First-principles data

* Pb<sub>2</sub>CaB<sub>6</sub>O<sub>12</sub> (space group R-3, No. 148), -2.25% biaxial strain parallel to (0001), zero out-of-plane strain: MS-PBEl computed smallest direct gap 4.607 eV
* HF (space group Fm-3m), at 1.5 GPa: hybrid DFT (HSE06) computed smallest direct gap 5.147 eV, median energy of the optical transitions 10.30 eV
* HfOI<sub>2</sub> (space group R3m, No. 160), at 1.5 gigapascals: vdW-DF-cx computed smallest direct gap 1.048 eV
* C<sub>6</sub>H<sub>8</sub>N<sub>3</sub>O<sub>5</sub>Re (space group P-1, No. 2): DD-RSH-CAM computed smallest direct gap 6.074 eV
* Zn<sub>3</sub>SeTe<sub>2</sub> (space group C222, No. 21): hybrid DFT (HSE06) computed smallest direct gap 1.247 eV
* ordered W₀.₅Mo₀.₅AsBr (space group P3m1): GW (G0W0@PBEsol) computed smallest direct gap 1.220 eV
* Sn<sub>2</sub>TiO<sub>4</sub> (space group P4<sub>2</sub>/mbc, No. 135), (001) biaxial strain, ε = +1.5%: PBE0 computed smallest direct gap 2.816 eV; vs observed: unstrained Sn2TiO4 (P42/mbc): band gap 1.5 eV (powder, surface photovoltage spectroscopy)
* PbSiO<sub>3</sub> (space group Pmmn, No. 59): DFT (LDA) computed smallest direct gap 3.110 eV
* In<sub>4</sub>GaB<sub>2</sub>N<sub>7</sub> (space group Imm2, No. 44): HSEsol computed smallest direct gap 1.263 eV
* BS (space group Fmm2), on the lattice of BSe: DFT (LDA) computed smallest direct gap 2.435 eV
* IF<sub>5</sub> (space group Cmc2<sub>1</sub>, No. 36): GW (G0W0@r2SCAN) computed smallest direct gap 9.104 eV
* TaCoSi (space group R-3m, No. 166): r2SCAN-L computed smallest direct gap 0.219 eV